Calculated properties

DD-r2SCANH run on tetragonal InCuSr2O3S (space group P4/nmm) finished: calculated widest gap near the Fermi level = 2.410 eV, calculated gap between filled and empty levels = 2.410 eV [lab value: band gap 2.29 eV (powder, diffuse reflectance)]
r2SCAN+D3(BJ)-ATM run on scheelite lanthanum niobate finished: calculated widest gap near the Fermi level = 4.668 eV, calculated gap between filled and empty levels = 4.668 eV [lab value: LaNbO4 (monoclinic fergusonite, C2/c): band gap 4.35 eV (powder, UV-vis diffuse reflectance)]
HSE06 run on rhombohedral Zn4Cd3Se7 (space group R3), neutral Cd monovacancy, simulation box of 42 atoms finished: calculated widest gap near the Fermi level = 1.935 eV, calculated gap between filled and empty levels = 0.000 eV
HSE06 run on monoclinic HCrO2 (space group Cc) finished: calculated widest gap near the Fermi level = 4.569 eV, calculated gap between filled and empty levels = 4.569 eV, largest spin moment on one atom = 2.585 μB [lab value: HCrO2 (phase not stated): optical gap 3.0 eV (n-type inner layer of passive film on Cr, pH 8.5 buffer, photocurrent spectroscopy)]
BLYP run on monoclinic PtSn3S6Te2 (space group Cm), neutral Te monovacancy (next to 1 Pt and 2 Sn), simulation box of 24 atoms finished: calculated widest gap near the Fermi level = 0.206 eV, calculated gap between filled and empty levels = 0.206 eV
HSE06 run on tetragonal Zn6HgCdSe8 (space group P-42m) finished: calculated widest gap near the Fermi level = 1.829 eV, calculated gap between filled and empty levels = 1.829 eV
HSE06 run on monoclinic Ca6Ge2O (space group P21/c), substitutional F on the O site, 1/4 substitution finished: calculated widest gap near the Fermi level = 0.617 eV, calculated gap between filled and empty levels = 0.000 eV
HISS run on monoclinic Si5C7 (space group Pm) finished: calculated widest gap near the Fermi level = 1.788 eV, calculated gap between filled and empty levels = 1.788 eV